Calculated properties

NaBiS2 (C2/c, No. 15) by r²SCAN+rVV10 → volume 23.3 Å³/atom
Ni10Ir5OsTe32(0 0 1) slab (C2, No. 5) by the study of adsorption in HSE06 (starting from r²SCAN's structures) → adsorption energy E_ads of H at the HSE06 level 0.08 eV, adsorption energy E_ads of S at the HSE06 level 0.61 eV, HSE06 adsorption energy difference ΔE_H* − ΔE_S* -0.53 eV
LaGa6 (I4/mmm, No. 139) by DFT-r2SCAN → volume 19.8 Å³/atom
CsCuHfSe3(0 1 1) slab (Cmcm, No. 63) by DFT-r2SCAN → surface energy γ 0.37 J m-2
HfTa2ZnC2(0001) slab (P63/mmc, No. 194) by DFT-r2SCAN → surface energy γ 1.93 J m-2
Ba3SiO4(O2) (C2/c, No. 15) by DFT-r2SCAN → volume 16.7 Å³/atom
BaCu2VO5 (P212121, No. 19) by DFT-r2SCAN → formation energy from the elements -2.05 eV atom⁻¹
LiMgTiSbO6 (R3, No. 146) by DFT-r2SCAN → modulus of elasticity in shear 104 GPa, Young's modulus 258 GPa
NiCd4(2 1 1) slab (Im-3m, No. 229), no spin by DFT-r2SCAN → vacuum work function 4.10 eV
Mg13Al2O16 (C2/m, No. 12) by DFT-r2SCAN → modulus of elasticity in shear 125 GPa, Young's modulus 300 GPa
Na3Ge3TaSi2O14 (P1, No. 1) by DFT-r2SCAN → formation energy from the elements -2.38 eV atom⁻¹
Ta2W9N18 (P-62m, No. 189) by DFT-r2SCAN → modulus of elasticity in shear 198 GPa, Young's modulus 485 GPa
Ti2BN (I41/amd, No. 141) by DFT-r2SCAN → calculated density 4.96 g/cm³, signed distance to the hull of all other phases (positive above) 30 meV/atom, cohesive energy 6.52 eV atom⁻¹, total DOS at the Fermi energy 0.48 per eV per atom
Zr8Ti4In4C6Bi3As (P-3m1, No. 164) by DFT-PBEsol → calculated density 7.59 g/cm³, signed distance to the hull of all other phases (positive above) 81 meV/atom, total DOS at the Fermi energy 0.38 per eV per atom
TiVGeSi3 (C2, No. 5) by DFT-PBEsol → formation energy from the elements -0.54 eV atom⁻¹
Bi2BeS4(0 1 0) slab (P21/c, No. 14) by DFT-r2SCAN → VBM depth below vacuum 6.56 eV
Nb3Ni4P4S4(0001) slab (R3m, No. 160), slab: large by RPBE → C adsorption energy (RPBE) 4.14 eV, CH3 adsorption energy (RPBE) 0.43 eV, ΔE(*C) − ΔE(*CH3) (GGA-RPBE) 3.71 eV
Y4GaSe3 (Pm-3m) by DFT-r2SCAN → formation energy from the elements -1.76 eV atom⁻¹
K2WO4 (C2/m, No. 12) by DFT-r2SCAN → modulus of elasticity in shear 10 GPa, Young's modulus 28 GPa
AcNiZn (Pnma) by DFT-r2SCAN → calculated density 8.94 g/cm³, signed distance to the hull of all other phases (positive above) 51 meV/atom, cohesive energy 3.48 eV atom⁻¹, total DOS at the Fermi energy 0.57 per eV per atom
LaNiO3 (R-3c, No. 167) by DFT-r2SCAN → maximum local magnetic moment 0.98 μ_B, saturation magnetic polarisation Js 0.21 T, magnitude of the spin polarization at the Fermi level 100 %, FM stabilisation energy against the most favourable competing order 13 meV per magnetic atom
Ca15OsO16 (Im-3m) by the study of doping limits (r²SCAN, against HSE06's band edges) → n-type doping limit below the conduction band minimum 3.77 eV
Mn3SnC (Pm-3m) by DFT-r2SCAN → calculated density 7.17 g/cm³, signed distance to the hull of all other phases (positive above) -27 meV/atom, cohesive energy 4.21 eV atom⁻¹, total DOS at the Fermi energy 0.77 per eV per atom
Y3PdSn3 (C2/m, No. 12) by DFT-r2SCAN → magnetic moment per atom 0.00 μB/atom
1T-TiS2 (P-3m1, No. 164) by r²SCAN+rVV10 → calculated density 3.21 g/cm³, signed distance to the hull of all other phases (positive above) -28 meV/atom, cohesive energy 5.20 eV atom⁻¹; vs experimental value: density 3.28 g/cm³, cohesive energy 326.2 kcal/mol, or 4.715 eV per atom (CdI2 type)
TlSbF6(11-20) slab (R-3, No. 148) by r²SCAN+rVV10 → surface energy γ 0.21 J m-2
Hf2O(AsO4)2 (C2/m, No. 12), neutral vacancy on the oxygen sublattice (V_O) by DFT-r2SCAN → M_tot(with vacancy) − M_tot(pristine) 0.00 μ_B
YGeTe (P-3m1, No. 164), no spin by r²SCAN+rVV10 → bulk elastic modulus 33 GPa
NiRh3 (Pmmn, No. 59) by DFT-r2SCAN → modulus of elasticity in shear 92 GPa, Young's modulus 243 GPa
InGaTe2 (R3m, No. 160) by DFT-HSE06 → calculated smallest direct gap 1.89 eV
BaAl2O4 (R-3m, No. 166) by DFT-r2SCAN → volume 15.3 Å³/atom; vs experimental value: BaAl2O4 (P6322): volume 14.82 Å³/atom (diffraction)
ScGaS3 (Pnma, No. 62) by r²SCAN+rVV10 → bulk elastic modulus 40 GPa